potassium palladium sulfide KPd2S3 in No. 166 by HSE06 → calculated band gap 1.87 eV
BaSr2Bi2 in P-3m1 by PBE → calculated direct gap Eg^dir 0.82 eV
Li2NiCu3 in R-3m by r2SCAN → net magnetic moment μ 0.00 μB per atom
NiCs2XeF6 in No. 139, no spin by r2SCAN → density 4.27 g/cm³, E_coh per atom 3.34 eV per atom
Ba3SiO4I2 in C2/c by PBE → net magnetic moment μ 0.00 μB per atom
UTlO3Cl in No. 11 by r2SCAN → volume per atom 20.8 Å³ per atom
RbBiS2 in R-3m by HSEsol → calculated band gap 1.95 eV [experiment: band gap 1.36 eV (300 K, thermal gap)]
strontium aluminum selenide SrAl2Se4 in No. 66 by r2SCAN+rVV10 → volume per atom 26.5 Å³ per atom
strontium nickel silicide Sr2NiSi in No. 194 by r2SCAN → density 3.56 g/cm³, ΔE vs. competing phases 45 meV/atom, E_coh per atom 3.60 eV per atom, electronic DOS g(EF) 1.00 per eV per atom
zirconium pyrovanadate (ZrV2O7) in No. 166 by r2SCAN+U → ΔEf -2.79 eV per atom
double perovskite ZrMgLa2O6 by HSE06 → ΔEf -3.44 eV per atom
lanthanum silver oxide LaAgO3 in No. 57 by r2SCAN → net magnetic moment μ 0.00 μB per atom
RuReO4 in C2/m by r2SCAN → ΔEf -1.45 eV per atom
high carnegieite (AlNaSiO4) by r2SCAN → density 2.39 g/cm³, ΔE vs. competing phases 18 meV/atom, E_coh per atom 5.92 eV per atom [experiment: AlNaSiO4 (low nepheline, hexagonal, P63): density 2.62 g/cm³ (293 K)]
mercury nickel manganese oxide HgNiMnO4 in No. 74 by PBE → maximum atomic magnetic moment μ_max 2.37 μB, μ_0M_s 0.14 T, absolute DOS spin polarization at EF 62 %, energetic preference for ferromagnetism over the lowest-lying alternative ordering -87 meV per magnetic atom
Cd2AsCl2 in No. 14 by r2SCAN → shear modulus 15 GPa, Young's modulus 38 GPa
rubidium gadolinium chloride RbGdCl4 in No. 2 by r2SCAN → ΔEf -2.53 eV per atom
tungsten aluminum germanide W8AlGe in No. 65 by PBE → volume per atom 15.9 Å³ per atom
Mn2GeSe4 in No. 62 by r2SCAN → ΔEf -0.67 eV per atom
Tl4(SeO3)(SeO4) in Cm by r2SCAN+rVV10 → volume per atom 19.5 Å³ per atom
palladium platinum fluoride PdPtF6 in No. 148 by r2SCAN → maximum atomic magnetic moment μ_max 1.39 μB, μ_0M_s 0.22 T, energetic preference for ferromagnetism over the lowest-lying alternative ordering 5 meV per magnetic atom [experiment: saturation moment per atom 0.212 μB (LiSbF6 type, 4.2 K, magnetization vs 1/H)]
Pt2BrCl3 in P1 by r2SCAN+D4 → density 6.59 g/cm³
calcium zinc phosphide Ca2ZnP2 in No. 36 by LAK → volume per atom 22.4 Å³ per atom
strontium calcium germanide SrCaGe in No. 62 by r2SCAN → shear modulus 24.5 GPa, Young's modulus 60 GPa
rhodium orthovanadate (RhVO4) in No. 13 by HSE06 → calculated direct gap Eg^dir 1.41 eV
cubic perovskite CsCaF3 in Pm-3m by HSE06 → calculated band gap 9.25 eV
vanadium manganese boride VMn2B3 in No. 63 by r2SCAN → net magnetic moment μ 0.69 μB per atom
CaO6 in Pmm2 by r2SCAN → ΔEf -0.67 eV per atom
barium scandium molybdenum fluoride Ba4ScMo3F20 in No. 2 by r2SCAN+U (remark: the magnetic order is undecided) → maximum atomic magnetic moment μ_max 1.71 μB, μ_0M_s 0.06 T, energetic preference for ferromagnetism over the lowest-lying alternative ordering -4 meV per magnetic atom
RbNbN2 in I-42d by PBE → ΔEf -0.80 eV per atom
Th3PaAl4 in Pm by r2SCAN → density 8.24 g/cm³, E_coh per atom 5.07 eV per atom, electronic DOS g(EF) 0.922 per eV per atom
CrMn2Br2Cl4 in No. 14 by r2SCAN+U+rVV10 → ΔEf -1.37 eV per atom